DFT results

Crystal, Space group, Case, Theory, Remark, Theoretical electronic band gap [eV], measured
LiNb2Se4, P-3m1, -, r2SCAN+rVV10, -, 0.0, -
GaTbF6, Fm-3m, -, PBE, 4f levels left out, 6.4, -
Mn6Na5Sb4P2, I4/mmm, -, PBE, -, 0.0, -
ZnRuGe, Fdd2, -, HSE06, -, 0.5, -
BeHg3Te4, P-43m, -, HSE06, -, 0.9, -
Sc4N2S3, Pnna, -, DD-r2SCANH, -, 3.2, -
Fe4BaO7, P-31c, -, r2SCAN+U, -, 2.3, -
B2SeS2, Cm, -, HSE06, -, 2.9, -
HfMgLi2O4, P2/m, -, HSE06, -, 5.6, -
NpCr3Cs2O12, R3, -, r2SCAN, -, 1.4, -
WTlCsO4, P-3m1, -, HSE06, -, 5.2, -
LuAG (Al5Lu3O12), -, -, HSE06, -, 6.6, band gap 7.0 eV (garnet)
CsCl-type RbBr, Pm-3m, -, HSEsol, -, 5.2, "RbBr (rock salt, Fm-3m): band gap 7.2 eV (mostly low-temperature values)"
Cu2CsIBr2, Pm, -, HSE06, -, 3.3, -
TaLa2SbO8, P-1, -, HSE06, -, 5.1, -
HfSrTeO6, P312, -, HSE06, -, 4.6, -
NbSeI, R3m, -, HSE06, -, 1.1, -
ordered CdTe0.5Se0.5, I-42d, -, HSE06, -, 1.4, -
BrCl, Cmcm, -, HSE06, -, 3.0, -
Tl4CsI5, Cmmm, -, r2SCAN+rVV10, -, 2.4, -
NiNaF4, P21/c, -, HSE06, -, 3.1, -
MgThF6, R-3, -, HSE06, -, 9.4, -
AgLi2F6, C2/m, -, HSE06, -, 2.1, -
NaAgS, C2/m, -, r2SCAN, -, 2.3, -
OsNaO3, P21/m, no spin, r2SCAN, -, 0.0, "OsNaO3 (Pnma): band gap 0.1 eV (extrapolated to 0 K, by optical conductivity)"
corundum-type Ti2O3, -, no spin, r2SCAN+U, -, 0.4, "Ti2O3 (corundum, R-3c): band gap 0.1 eV (earlier experiment)"
RhNiLa2O6, P21/c, -, HSE06, -, 1.7, -
SrCaSi2N4, P-1, -, an optimally tuned hybrid with spin-orbit coupling, -, 5.3, -
D022 Pd3Ta, I4/mmm, -, r2SCAN, -, 0.0, -
KCaAs, F-43m, -, HSE06, -, 2.0, -
PbKF3, R3c, -, HSE06+D3, -, 5.3, -
LaSb3F12, R3m, -, HSE06, -, 5.9, -